Simulation summary

compound & space group & system & theory & remark & result & lab value \\
\hline
Mn2Nb9S6 & P-62m & - & r2SCAN+rVV10 & - & E$_{form}$ -0.81 eV/atom & - \\
hexagonal TaN & P$\bar{6}$m2, No. 187 & - & PBEsol & - & volume per atom 10.6 A^3/atom & TaN (P6/mmm): volume 11.28 Å³/atom (diffraction) \\
orthorhombic PtLaSr & Pmmn, No. 59 & - & r2SCAN+rVV10 & - & modulus of rigidity (G) 14 GPa; modulus of elasticity 36 GPa & - \\
9R-RuBaO$_3$ & R$\bar{3}$m, No. 166 & - & r2SCAN & - & energy cost of O$_2$ loss 4.07 eV per molecule; first-step weight loss due to O$_2$ release 2.8 % & - \\
monoclinic V$_2$RuO$_5$ & Pc, No. 7 & - & r2SCAN+U & - & density ρ 5.66 g/cm³; energy relative to competing phases 58 meV atom⁻¹ & - \\
YBiIrSe5 & P21/m & - & r2SCAN+rVV10 & - & density ρ 7.39 g/cm³; energy relative to competing phases 56 meV atom⁻¹; atomization energy per atom 4.42 eV/atom & - \\
triclinic ZrNiZnO$_5$ & P$\bar{1}$, No. 2 & - & r2SCAN+U & - & E$_{form}$ -2.10 eV/atom & - \\
Cu2SnTaTe5 & P63mc & - & r2SCAN+rVV10 & the magnetic order is undecided & largest local moment 0.33 μB; saturation magnetization 0.00 T; magnitude of the spin polarisation P at the Fermi energy 0.00 % & - \\
Ca2VO4 & Cmce & - & r2SCAN+U & - & bulk modulus B$_0$ 155 GPa & - \\
rhombohedral Al$_6$Fe$_3$MoSi$_2$ (0001) surface & R$\bar{3}$m, No. 166 & - & r2SCAN & - & work function φ 3.78 eV & - \\
triclinic Ti$_2$HfGe$_3$F$_{18}$ & P$\bar{1}$, No. 2 & - & HSE06 & - & calculated energy gap 5.17 eV & - \\
Sn2SiTe6 & P1 & - & r2SCAN+rVV10 & - & calculated energy gap 0.00 eV & - \\
B24C3O2 & Cm & - & HSE06 & - & calculated smallest direct gap 3.72 eV & - \\
hexagonal TaGaO$_2$ & P$\bar{6}$m2, No. 187 & - & r2SCAN & - & volume per atom 12.3 A^3/atom & - \\
rhombohedral Zr$_3$O & R$\bar{3}$, No. 148 & - & r2SCAN & - & E$_{form}$ -1.50 eV/atom & - \\
orthorhombic CO$_2$ & Pbcn, No. 60 & - & diffusion Monte Carlo on cohesion (with LDA's fixed nodes, against r2SCAN) & - & diffusion Monte Carlo correction to the cohesive energy -0.06 eV/atom & - \\
triclinic Ni$_9$CuO$_{10}$ & P$\bar{1}$, No. 2 & - & HSE06 & - & largest local moment 1.68 μB; saturation magnetization 0.06 T & - \\
monoclinic Mo$_2$SiO$_6$ & P2$_1$, No. 4 & - & r2SCAN & the magnetic order is undecided & net magnetization 0.00 μB/atom & - \\
orthorhombic Sc$_2$MgS$_4$ & Cmcm, No. 63 & - & r2SCAN & - & calculated energy gap 1.12 eV & Sc2MgS4 (Fd-3m): band gap 3.0 eV (powder, 300 K, optical) \\
orthorhombic GeS$_2$ & Fdd2, No. 43 & - & r2SCAN+rVV10 & - & bulk modulus B$_0$ 23 GPa & GeS2 (amorphous): bulk modulus 13.5 GPa \\
monoclinic GaInSe$_2$ & Pm, No. 6 & reaction: release_Se & the RPA on a reaction (on r2SCAN's orbitals) & - & energy cost of releasing solid selenium (RPA) 1.18 eV per Se atom & - \\
orthorhombic MoCrO$_4$ & Cmmm, No. 65 & - & r2SCAN+U & - & E$_{form}$ -2.16 eV/atom & - \\
orthorhombic Al$_2$ZnSrS$_5$ & Pna2$_1$, No. 33 & - & r2SCAN & - & density ρ 2.96 g/cm³; energy relative to competing phases 92 meV atom⁻¹; atomization energy per atom 4.25 eV/atom & - \\
V3CrGe4 & R3 & - & r2SCAN & the magnetic order is undecided & largest local moment 2.49 μB; saturation magnetization 0.00 T; magnitude of the spin polarisation P at the Fermi energy 0.00 %; energy of the lowest non-ferromagnetic order relative to the ferromagnetic state -3 meV per magnetic atom & - \\